LiCo(SO4)(OH) (P21/c): theory against experiment

Volume: calculated: r2SCAN+U 9.98 Å³/atom | measured: 9.96 Å³/atom (diffraction)